Computed values

[MS-PBEl] tetragonal Zr2PdBi3 [P-4m2]: average volume per atom = 24.0 Å^3/atom
[HSE06+D3] orthorhombic SrSeS [Cmcm]: average volume per atom = 27.6 Å^3/atom
[GAM] monoclinic RbFeSe2 [C2/c]: average volume per atom = 32.1 Å^3/atom
[PBEsol] monoclinic HfPdSi [C2/m]: average volume per atom = 15.9 Å^3/atom; vs expt.: HfPdSi (Pnma): volume = 16.05 Å³/atom (diffraction)
[r²SCAN-L] Hf2Zr2O [P-3m1]: average volume per atom = 18.7 Å^3/atom
[BEEF-vdW] monoclinic calcium metaniobate [C2/m]: average volume per atom = 14.3 Å^3/atom; vs expt.: CaNb2O6 (Pbcn): volume = 12.41 Å³/atom (diffraction)
[PBEsol] RbKMg2P2 [P4mm]: average volume per atom = 25.3 Å^3/atom
[LDA] SrCaF4 [P4/nmm], 2 + 2 superlattice: average volume per atom = 13.8 Å^3/atom
[LDA] orthorhombic Hg3ZnS2Se2 [Cmm2]: average volume per atom = 24.7 Å^3/atom
[r²SCAN+D3(BJ)] CsLi2Sb [Pmmn]: average volume per atom = 31.0 Å^3/atom
[r²SCAN+rVV10] cubic Mn2RhIn [F-43m] (remark: not the ground state): average volume per atom = 15.7 Å^3/atom
[optB88-vdW] orthorhombic ScAg [Cmcm]: average volume per atom = 20.4 Å^3/atom; vs expt.: ScAg (Pm-3m): volume = 19.86 Å³/atom (diffraction)
[PBEsol] TaIr [I41/amd]: average volume per atom = 15.7 Å^3/atom; vs expt.: TaIr (Pmma): volume = 15.47 Å³/atom (diffraction)
[MACE-MPA-0 (machine-learned potential)] RbKS5 [Cm], at 4.5 GPa: average volume per atom = 25.0 Å^3/atom
[r²SCAN50] monoclinic GaAl3As2BiSb [Cm]: average volume per atom = 25.5 Å^3/atom
[PBEsol] tetragonal TiCu2Sn [P4/mmm]: average volume per atom = 15.0 Å^3/atom
[r²SCAN+D3(BJ)-ATM] hexagonal copper aluminum disulfide [P63/mmc], -1.2% uniaxial strain along [11-20]: average volume per atom = 18.1 Å^3/atom; vs expt.: unstrained CuAlS2 (I-42d): volume = 18.57 Å³/atom (diffraction)
[PBEsol] tetragonal Ir2ZnSi [P4/mmm]: average volume per atom = 13.2 Å^3/atom
[Stillinger-Weber (force field)] hexagonal cadmium sulphide, -1% uniaxial strain along [11-20]: average volume per atom = 24.7 Å^3/atom; vs expt.: unstrained CdS (P63mc): volume = 25.12 Å³/atom (diffraction)
[LDA] zinc-blende magnesium selenide [F-43m]: average volume per atom = 25.3 Å^3/atom
[HSE06] trigonal Cu2ZrAs2 [P-3m1]: average volume per atom = 17.2 Å^3/atom
[LAK] Pd2Sn3 [P-3m1]: average volume per atom = 23.1 Å^3/atom
[PET-OMat-S (machine-learned potential)] orthorhombic BaSrSi4 [Immm]: average volume per atom = 24.3 Å^3/atom
[r2SCAN] trigonal MgZn2O3 [P3m1], +4.5% biaxial strain in the (0001) plane: average volume per atom = 12.5 Å^3/atom